GGA-PBE gives O incorporated on the N sublattice (O_N) in Ge3N4 (I-43d) (1 out of 16) (remark: doubtful) a ΔE_sub of -0.83 eV.
GGA-PBE gives AlO4Ta (C2/m) an enthalpy of formation of -2.93 eV/atom.
In experiments on Li2O (Fm-3m), the Young's modulus is 140 GPa (ceramic), the C11 is 216 GPa, the C12 is 25 GPa and the C44 is 59 GPa (300 K, inelastic neutron scattering). GGA-PBEsol gives Li2O (Fm-3m) a Voigt–Reuss–Hill shear modulus of 71.49 GPa, an E_VRH of 167.3 GPa, a C11 of 209.4 GPa, a C12 of 22.06 GPa, a C44 of 59.61 GPa and a Poisson's ratio (Hill) of 0.170.
GGA-PBEsol predicts that C5Nb4 (I4/m) has an atomic volume of 11.9 A^3/atom.
In experiments on Ba3NSb (P63/mmc), a = 7.534, c = 6.643 Å (2H, BaNiO3 type). GGA-PBE predicts that hexagonal antiperovskite Ba3NSb (P63/mmc) has an a of 7.624 Å, a density of 5.396 g/cm³ and an average distance between Sb and its 12 nearest neighbours of 3.939 Å.
rigid-ion Morse (force field) predicts that MnO3Sn (R3c) (remark: not the ground state) has a Voigt–Reuss–Hill shear modulus of 90.33 GPa, an E_VRH of 229.5 GPa, a C11 of 285.7 GPa, a C12 of 104.6 GPa, a C13 of 114.8 GPa and a C33 of 258.6 GPa.
GGA-PBEsol gives the (11-20) surface of PtSeTe (P3m1) (9.8 Å film) a γ_surf of 0.95 J m-2.
PBE+D3(BJ) predicts that an isolated sheet of S2Se2SnTi (P2/m) (N = 2 layers) has a mean nearest-neighbor separation of 2.519 Å, a thickness excluding van der Waals radii of 9.152 Å and an average interlayer distance d of 5.892 Å.
PBE+D3(BJ) gives Hf2S3Se3 (Pm) an atomic volume of 21.4 A^3/atom.
GGA-PBEsol gives Al6As4PSb (C222) a calculated band gap E_g of 1.08 eV.
GFN1-xTB (tight binding) gives Al3As3Ga2P2 (Cm) a bulk modulus K of 65 GPa.
Experimentally, Cu (Fm-3m) has a mean surface energy of 1.725 J/m² (crystal-vapour). rVV10 predicts that Cu (001) (10.9 Å thick) (remark: doubtful: it includes the strain energy of another functional's geometry) has a γ_surf of 1.64 J m-2.
GGA-PBEsol gives BiPb (110) (P4/mmm) (7.5 Å thick) (remark: doubtful: the k-mesh, or the interpolation on it, may be too coarse) a density of states within about 0.2 eV of the Fermi energy of 0.556 states/eV per atom.
HSE06@PBE predicts that Al2B3N5 (100) (C2) (9.4 Å thick) has a calculated lowest direct bandgap of 5.033 eV.
GGA-PBE gives the (001) surface of CrB-type SrSi (Cmcm) (10.1 Å film) a mean nearest-neighbor separation of 2.836 Å, a separation of the film's two opposite outermost atomic planes of 8.680 Å and a smallest interatomic separation of 2.398 Å.
GGA-PBEsol predicts that GaAl2P3 (P3m1) has a calculated largest spacing between adjacent energy levels near the Fermi level of 1.385 eV and a calculated energy gap between occupied and unoccupied states of 1.385 eV.
EAM (force field) predicts that Al2Co (001) (I4/mmm) (12.4 Å thick) has a γ_surf of 1.16 J m-2.
PBE+D3(BJ) predicts that an isolated sheet of S6Sn2Ti (C2/m) (N = 2 layers) has an IP of 6.39 eV.
GGA-PBEsol predicts that a neutral vacancy on the Ti sublattice (V_Ti) in Si4TaTi (F222) (pure-element reservoirs, 36-atom supercell) has an E_f of 4.02 eV.
r2SCAN+rVV10 predicts that a neutral vacancy on the Pb sublattice (V_Pb) in a sheet of O4PbSn3 (pure-element reservoirs, 32-atom supercell) (remark: doubtful: it includes the strain energy of another functional's geometry) has an E_f of 2.90 eV.
r2SCAN+rVV10 predicts that AlGaIr2 (P4/mmm) has a density of states within about 0.4 eV of the Fermi energy of 0.265 states/eV per atom.
mBJ predicts that Cd3Ge2O12Si2Zn (P1) has a calculated band gap E_g of 3.79 eV.
HSE06@PBE gives CsGaS2-mC16 (001) (16.6 Å thick) a calculated band gap E_g of 3.69 eV.
GGA-PBE gives a neutral Al vacancy in Al (Fm-3m) (27-atom cell) an average outward movement of the atoms coordinating the defect site of -0.035 Å and a largest displacement of a host atom of 0.035 Å.
RPBE predicts that a neutral vacancy on the Sb sublattice (V_Sb) (site 2 of 2) in NaSb (P21/c) (32-atom supercell, Sb-rich conditions) (remark: doubtful: it includes the strain energy of another functional's geometry) has an E_f of 0.77 eV.
MACE-MPA-0 (machine-learned potential) predicts that the (0001) surface of alpha-quartz GeO2 (P3221) (5.7 Å film) has a γ_surf of 1.52 J m-2.
GGA-PBEsol gives a (100) surface slab of O3Y2 (about 11 Å thick, with selenium in place of the outermost oxygen) a mean nearest-neighbor separation of 2.238 Å, a thickness excluding van der Waals radii of 12.18 Å and a separation between a replacement atom and the closest atom in the rest of the thin film of 2.785 Å.
GGA-PBE gives S incorporated on the C sublattice (S_C) in WC-type CTa (1 out of 18) a density of states within about 0.4 eV of the Fermi energy of 0.655 states/eV per atom.
r²SCAN gives Ba4Sr (100) (I4/m) (16.2 Å thick) a vacuum work function of 2.31 eV.
GGA-PBE predicts that the (110) surface of V (Im-3m) (12.6 Å film) has a density of states within about 0.2 eV of the Fermi energy of 1.631 states/eV per atom.
HSE06@PBE gives the (100) surface of GaAlN2 (Pmn21) (9.4 Å film) a calculated band gap E_g of 3.75 eV.
HSE06@PBE gives a (110) film of KNaH2 (about 10 Å thick ({100} on the underlying cubic axes), with Tl for the outermost K) an electron affinity χ of 1.61 eV.